First-principles data

Within PBEsol, MnAg2BaTe4 (I222) is found to have a volume of 29.3 Å³ per atom. Hg2Au5Mg (I4/mmm) was studied in PET-MAD-S 1.6 (machine-learned potential), where its volume equals 18.6 Å³ per atom. Zn2Sn2SeTe3 (Cmmm) was studied in PBEsol, where its volume equals 25.8 Å³ per atom. AlPdLu (Pnma) (-3% [001] uniaxial strain) was studied in PET-OMAD-S (machine-learned potential), where its volume equals 18.4 Å³ per atom. Experiment gives MgWO4 (P2/c) a volume of 10.98 Å³/atom (diffraction). wolframite-type MgWO4 (P2/c) was studied in r2SCAN, where its volume equals 10.9 Å³ per atom. Si2CGe (Cm) was studied in r2SCAN, where its volume equals 15.1 Å³ per atom. Al3PtRu2 (P4/mmm) was studied in r2SCAN, where its volume equals 13.5 Å³ per atom. Ga5InAsSb5 (P3m1) was studied in PBEsol, where its volume equals 28.6 Å³ per atom.